First-principles data

Br on the O site in Ba2LaRuO6 in R-3, rhombohedral (1 out of 18) was studied in DFT (r2SCAN) (remark: not the ground state), where its cell length a equals 6.250 Å, its lattice parameter c equals 15.10 Å, its average distance from the dopant atom to the nearest neighboring atom equals 2.556 Å and its relative variation of the volume per atom equals 5.811 %.
Within DFT (r2SCAN), Mg2FeRh4Ge in P4/mmm is found to have a cell length a of 4.276 Å and a lattice parameter c of 6.061 Å.
Ir on the Co site in Ti4CoAl3 in Cm, monoclinic (1 out of 5) was studied in DFT (r2SCAN), where its cell length a equals 10.66 Å, its lattice constant b equals 3.019 Å, its lattice parameter c equals 9.153 Å, its average nearest-neighbor distance at the 12-coordinate dopant site equals 2.757 Å and its relative variation of the volume per atom equals 0.730 %.
Within DFT (r2SCAN), Ti5In in P-62m is found to have a cell length a of 5.099 Å and a lattice parameter c of 4.758 Å.
Within DFT (r2SCAN), Cd substituting for Mg (next to 4 Ir, 4 Mg and 3 Si) in Mg3Ir2ZnSi2 in P3m1 (1 in 12) is found to have a cell length a of 4.135 Å, a lattice parameter c of 8.692 Å, an average nearest-neighbor distance at the 11-coordinate dopant site of 2.862 Å and a relative variation of the volume per atom of 0.377 %.
La2ZnIrO6 in P21/c was studied in hybrid DFT (HSE06), where its cell length a equals 5.563 Å, its lattice constant b equals 5.750 Å, its lattice parameter c equals 9.596 Å, its density equals 8.345 g/cm³, its average nearest-neighbor distance equals 2.094 Å and its angle between the a and c axes of the conventional cell equals 125.1 °. When La2ZnIrO6 (P21/c) is measured, a = 5.591, b = 5.687, c = 7.931 Å (monoclinic double perovskite, 300 K, P21/n setting, neutron powder diffraction, on the paper's own axes).
Ir on the Si site (site 1 of 2) in silica in Ibam, orthorhombic (x_Ir = 16.7%) was studied in hybrid DFT (HSE06), where its cell length a equals 5.245 Å, its lattice constant b equals 10.62 Å, its lattice parameter c equals 9.205 Å, its average nearest-neighbor distance at the 4-coordinate dopant site equals 1.896 Å and its relative variation of the volume per atom equals 4.572 %.
Within DFT (PBEsol), Co2AuTe4 in I41/amd, tetragonal is found to have a cell length a of 7.636 Å and a lattice parameter c of 10.79 Å.